According to GGA-PBEsol, NiAs-type NiBi in P63/mmc, No. 194 has a formation energy of -0.05 eV per atom. As measured, it has a formation enthalpy of -1.85 kcal/mol (298 K).

According to HSE06@PBE, a sheet of WSe2 (remark: doubtful: the step to a band edge, which was taken from another method's bands, may not hold here) has a calculated smallest direct gap of 2.281 eV.

At the PBE+D3(BJ) level, a 2D slab of ordered In0.5Ga0.5Se (two layers, turned 180°, Se over Se) shows a unit cell dimension a of 3.888 Å, a mean distance to the closest neighbouring atom of 2.572 Å, a distance between the outermost atomic planes of 13.99 Å and a spacing d between monolayer centers in the bilayer of 8.857 Å.

At the GGA-PBE level, CoPt in P4/nmm, No. 129 (2 + 2 superlattice) shows a formation energy of -0.05 eV per atom. In the lab, CoPt (P4/mmm) shows a formation enthalpy of -26.8 kJ/mol (ordered).

At the r²SCAN level, body-centered cubic V shows a volume per atom of 13.5 A^3/atom. As measured, it has a volume of 13.73 Å³/atom (diffraction).

At the GGA-PBE level, NiPdAgSn in P4/nmm, No. 129 (1 + 1 superlattice) shows a volume per atom of 16.2 A^3/atom.

At the mBJ level, chalcopyrite ZnGeP2 in I-42d, No. 122 shows a calculated band-gap energy of 1.90 eV. As measured, it has a band gap of 2.0 eV (single crystal, absorption edge and electroreflectance).

At the PET-OMat-S (machine-learned potential) level, Ti2SeS in P21/c (2 + 2 superlattice) shows a volume per atom of 16.4 A^3/atom.

At the LDA level, a 2D slab of TiSe2 (two layers, turned 180°, Se over Ti) shows an electronic density of states near the Fermi level (within about 0.2 eV) of 0.316 states/eV per atom and a bilayer binding energy of 0.250 J/m2.

At the GGA-PBEsol level, ordered AlAs0.5P0.5 in P3m1, No. 156 (1 + 1 superlattice) shows a volume per atom of 21.7 A^3/atom.

According to GGA-PBEsol, PdPtGeSi in Pmn21, No. 31 (2 + 2 superlattice) has an electronic density of states near the Fermi level (within about 0.4 eV) of 0.257 states/eV per atom.

According to GGA-PBE, Mg3Zn3S4Se2 in R3, No. 146 (1 + 1 superlattice) has a directionally averaged hole effective mass (harmonic mean) of 0.400 m0.

At the HSE06 level, a sheet of GaSe (two layers, parallel, Se over Ga) shows an E_vac − E_CBM of 3.46 eV.

At the PBE+D3(BJ) level, a 2D slab of ordered In0.5Ga0.5S0.5Te0.5 (remark: doubtful) shows an ionization energy of 5.23 eV.

At the GGA-PBEsol level, SrPbBiTaO6 in Cm, No. 8 (1 + 1 superlattice) shows an average bond length from Pb to its 3 closest atoms of 2.275 Å and an average bond length from Sr to its 3 closest atoms of 2.574 Å.

At the PBE+D3(BJ) level, ordered Hf0.5Zr0.5STe in Pm, No. 6 shows an average bond length from S to its 3 closest atoms of 2.536 Å.